First-principles data

HSE06 hybrid DFT predicts that monoclinic Al₂Ga₃N₃As₂ in C2 ((001) plane strained biaxially by -1.5%) has a lattice constant a of 10.63 Å, a lattice constant b of 4.834 Å, a lattice constant c of 7.750 Å, a density of 5.251 g/cm³, a mean distance to the nearest neighbour of 2.030 Å and a shortest distance from Ga to its first shell of neighbours of 1.977 Å.
r2SCAN meta-GGA gives NbWRu2Ni4Si10 in C2 (at 4.5 GPa) a lattice constant a of 5.524 Å, a lattice constant b of 16.48 Å, a lattice constant c of 5.522 Å, a density of 6.572 g/cm³, a mean distance to the nearest neighbour of 2.354 Å and a shortest distance from W to its first shell of neighbours of 2.429 Å.
DFT (PBEsol) predicts that fluorite-type americium dioxide has a lattice constant a of 5.328 Å, a density of 12.08 g/cm³ and a mean distance to the nearest neighbour of 2.307 Å. As measured, AmO2 (Fm-3m) has a = 5.374 Å (cubic) and a density of 11.68 g/cm³.
rVV10 gives PdTe2Br6 in P-1 (at 8 GPa) a lattice constant a of 4.156 Å, a lattice constant b of 6.734 Å, a lattice constant c of 9.070 Å, a density of 6.093 g/cm³, a mean distance to the nearest neighbour of 2.537 Å and a shortest distance from Te to its first shell of neighbours of 2.539 Å.
r2SCAN meta-GGA gives rhombohedral MgTi₂TaO₆ in R3 ((0001) plane strained biaxially by +1.6%) a lattice constant a of 5.244 Å, a lattice constant c of 13.59 Å, a density of 6.111 g/cm³, a mean distance to the nearest neighbour of 2.020 Å, a shortest distance from O to its first shell of neighbours of 1.979 Å and a longest distance from O to its first shell of neighbours of 2.162 Å.
r2SCAN meta-GGA gives hexagonal CaNi₃Si₂ in P6/mmm a lattice constant a of 5.179 Å, a lattice constant c of 3.572 Å, a density of 5.451 g/cm³ and a mean distance to the nearest neighbour of 2.439 Å.
r2SCAN meta-GGA gives rhombohedral MgCd₂Zn₄Te₇ in R3m ((0001) plane strained biaxially by +1.5%) a lattice constant a of 4.504 Å, a lattice constant c of 75.94 Å, a density of 5.242 g/cm³, a mean distance to the nearest neighbour of 2.696 Å, a shortest distance from Te to its first shell of neighbours of 2.645 Å and a longest distance from Te to its first shell of neighbours of 2.829 Å.
HSE06 hybrid DFT gives rhombohedral B₅PAs₃Sb in R3m ((101̄0) plane strained biaxially by +3%) a lattice constant a of 3.412 Å, a lattice constant c of 43.05 Å, a density of 4.862 g/cm³, a mean distance to the nearest neighbour of 2.074 Å, a shortest distance from As to its first shell of neighbours of 2.087 Å and a longest distance from As to its first shell of neighbours of 2.133 Å.
HSE06 hybrid DFT gives triclinic KSeO₄ in P1̄ (under uniaxial strain of +2.25% in the [100] direction) a lattice constant a of 5.520 Å, a lattice constant b of 6.220 Å, a lattice constant c of 6.907 Å, a density of 2.742 g/cm³, a mean distance to the nearest neighbour of 1.769 Å and a shortest distance from O to its first shell of neighbours of 1.448 Å.
r2SCAN meta-GGA gives PtPdSi2 in P21/m a lattice constant a of 5.580 Å, a lattice constant b of 3.560 Å, a lattice constant c of 6.024 Å, a density of 9.927 g/cm³, a mean distance to the nearest neighbour of 2.427 Å and a β of the conventional cell of 90.19 °.
DFT (PBEsol) predicts that orthorhombic EuAu in Cmcm ((001) plane strained biaxially by -0.8%) has a lattice constant a of 3.988 Å, a lattice constant b of 11.01 Å, a lattice constant c of 4.639 Å, a density of 11.38 g/cm³, a mean distance to the nearest neighbour of 3.005 Å and a shortest distance from Au to its first shell of neighbours of 2.931 Å.
DFT (PBEsol) predicts that RbTiPO5 in Pna21 (at 10 GPa) has a lattice constant a of 12.51 Å, a lattice constant b of 6.295 Å, a lattice constant c of 10.26 Å, a density of 4.018 g/cm³, a mean distance to the nearest neighbour of 1.735 Å and a shortest distance from P to its first shell of neighbours of 1.523 Å. Experiment gives RbTiPO5 (KTP type, Pna21) at ambient pressure a density of 3.64 g/cm³. Experiment gives RbTiPO5 (Pna21) a = 12.963, b = 6.503, c = 10.562 Å (293 K, diffraction, on the paper's own axes).